Calculated properties

At the MACE-MPA-0 (machine-learned potential) level, GeSi2C2Sn (space group #44) shows a V/N of 15.2 Å3/atom.
At the CHGNet 0.3.0+D3(BJ) (machine-learned potential) level, antimony sulfide (space group #62) (uniaxial strain ∥ [010]: +0.75%) shows a V/N of 21.7 Å3/atom. In experiments on unstrained Sb2S3 (Pnma), the volume is 24.41 Å³/atom (diffraction).
At the PBEsol level, HZO (space group #88) shows a relative energy vs. the R-3m polymorph of -24.39 meV atom⁻¹.
At the PBE+D3(BJ) level, tungsten disulfide (space group #194) (+1.2% (0001) biaxial strain) shows a wavenumber of the lowest-lying optical phonon at the Brillouin zone centre (negative if imaginary) of 29.49 1/cm, an average ε_∞ of 11.74 and a zero-frequency electronic refractive index (directional average) of 3.427. Measurements on unstrained WS2 (3R, R3m) find an electronic permittivity of 6.8 (along c, from reflectance at 0.83 um, at liquid-nitrogen temperature). Measurements on unstrained WS2 (layered, uniaxial, P63/mmc) find a refractive index of 2.44 (at 1550 nm, along c, spectroscopic ellipsometry).
According to PET-OMat-S (machine-learned potential), ScTaPd2Ge2 (space group #160) (remark: without LO-TO splitting) has an ω_max(Γ) of 239 1/cm.
At the PBE+D3(BJ) level, In4TeSe2S (space group #156) (remark: without LO-TO splitting) shows an ω_max(Γ) of 244 1/cm.
According to HSE06@PBE, Mo2SeTe3 (space group P-6m2) has a calculated band gap of 0.74 eV.
According to PBEsol, SiTeO4 (space group #65) has a mass per unit volume of 5.551 g/cc, an average nearest-neighbor distance ⟨d_NN⟩ of 1.866 angstrom, a cell parameter a of 6.662 angstrom, a b lattice parameter of 6.687 angstrom, a c lattice constant of 2.951 angstrom and a ⟨d⟩ from the Si site to its 6 NNs of 1.835 angstrom.
According to LDA, rock-salt tin monoselenide (space group #225) has a V/N of 25.5 Å3/atom. Measurements on it find a volume of 27.27 Å³/atom (diffraction).
According to SCAN, Hf2SnGeO8 (space group #65) (+0.5% (001) biaxial strain) has a m_e* of 0.35 m0.
According to SevenNet-l3i5 (machine-learned potential), CaIn2 (space group P63/mmc) has a V/N of 27.9 Å3/atom.
At the r²SCAN0 level, Ge5Si11 (space group #6) (ε_biax = +2% in the (010) plane, all other strains zero) shows a calculated lowest direct bandgap of 1.865 eV.
At the r2SCAN level, ZnCrAlO4 (space group Imma) shows a net spin moment of 0.00 μB per atom.
According to r2SCAN, HfTa2 (space group #227) has a mass per unit volume of 15.07 g/cc, an average nearest-neighbor distance ⟨d_NN⟩ of 2.920 angstrom, a cell parameter a of 7.809 angstrom and a ⟨d⟩ from the Ta site to its 6 NNs of 2.761 angstrom.
At the GLLB-SC level, CdSnO2 (space group #99) (under an applied pressure of 0.5 GPa) shows a calculated lowest direct bandgap of 1.727 eV.
According to AM05, TiMoN2 (space group P63/mmc) (-1% biaxial strain in the (0001) plane) has an electronic density of states near the Fermi level (within about 0.2 eV) of 0.580 states/eV per atom.
According to PET-OMat-S (machine-learned potential), Ge3SiO8 (space group Cmmm) (+0.5% biaxial strain in the (100) plane) has a ΔE vs. the undeformed cell of 0.891 meV atom⁻¹ and a half-trace of the in-plane stress tensor (compression negative) of 2.981 GPa.
At the r2SCAN level, Fe2Pt3Ni3 (space group #115) shows a net spin moment of 1.28 μB per atom.
At the PET-OMat-S (machine-learned potential) level, Ti3Sn (space group Pm-3m) shows a bulk modulus of 95 GPa.
At the PBE level, Cu2FeGeS4 (space group #42) (+3% shear deformation between [010] and [001]) shows an average nearest-neighbor distance ⟨d_NN⟩ of 2.292 angstrom, a d_min(Fe–first shell) of 2.288 angstrom and a maximum distance from Fe to its first-shell neighbors of 2.307 angstrom.
According to PBEsol, LaLi (space group #221) has a ΔE_f of 0.18 eV atom⁻¹.
According to PBEsol, Pt2GeSi (space group #26) has a ΔE_f of -0.61 eV atom⁻¹.
According to PBE, TiTa2Ge2Si4 (space group #5) has a V/N of 15.1 Å3/atom.
At the revTPSS level, Mo4SSe3Te4 (space group Pm) (remark: doubtful: it includes the strain energy of another functional's geometry) shows a ΔE_f of -0.49 eV atom⁻¹.